Compound, Symmetry, Theory, B0 [GPa], experiment
TaNiOs, "P6_3/mmc, No. 194", DFT (r2SCAN), 301, -
CaIn2O4, "Fd-3m, No. 227", r²SCAN+U, 136, -
K2WO4, "C2/m, No. 12", DFT (r2SCAN), 33, -
Pd2AsSe, P21/c, r²SCAN+rVV10, 107, -
ZnO, "F-43m, No. 216", r²SCAN+rVV10, 154, "ZnO (zincite, P63mc): bulk modulus = 143.5 GPa (single crystal, 298 K, adiabatic)"
SrCu3Ti4O12, "Im-3, No. 204", r²SCAN+U, 224, -
tetragonal TlInTe2, "I4/mcm, No. 140", r²SCAN+rVV10, 27, "bulk modulus = 19.4 GPa (tetragonal TlSe-type (B37), powder, high-pressure synchrotron XRD)"
Li6UO6, "R-3m, No. 166", DFT (r2SCAN), 84, -
pyrite-type SnO2, -, r²SCAN+rVV10, 235, "bulk modulus = 246 GPa (powder, multi-anvil X-ray diffraction)"
CdAs2, "P-3m1, No. 164", r²SCAN+D4, 56, -
PtInGe, "Cmce, No. 64", DFT (r2SCAN), 127, -
SrZnPF, "P4/nmm, No. 129", DFT (r2SCAN), 66, -
Th3Al4, "Immm, No. 71", DFT (r2SCAN), 80, -
NbO(PO4), "Cc, No. 9", DFT (r2SCAN), 67, -
Mn2Pd3, "I4/mmm, No. 139", DFT (r2SCAN), 147, -
Li2SrMg2, "R-3m, No. 166", DFT (r2SCAN), 21, -
Ti3GeO8, P2/m, DFT (r2SCAN), 237, -
Gd2ZrO5, "C2/c, No. 15", DFT (r2SCAN), 156, -
Fe3InSi2, "P6/mmm, No. 191", DFT (r2SCAN), 137, -
CdAu2O4, "I4_1/a, No. 88", r²SCAN+U, 123, -
Mg4TeSe3, R3m, r²SCAN+rVV10, 47, -
RhTe2, Pa-3, DFT (r2SCAN), 103, -
BaInSb, "Pnma, No. 62", r²SCAN+rVV10, 33, -
Ni3(PO4)(P2O7), P21/c, DFT (r2SCAN), 70, -